## HgCs2SiTe4 (P-1)
r2SCAN+rVV10 results
calculated bandgap energy: 1.52 eV

## o-SiP
HSE06 results
calculated bandgap energy: 1.85 eV
observed: band gap 1.71 eV

## PdK2S (Cmcm)
HSE06 results
calculated bandgap energy: 1.33 eV

## In2Cd2Se5 (R3m)
HSE06 results
calculated bandgap energy: 0.55 eV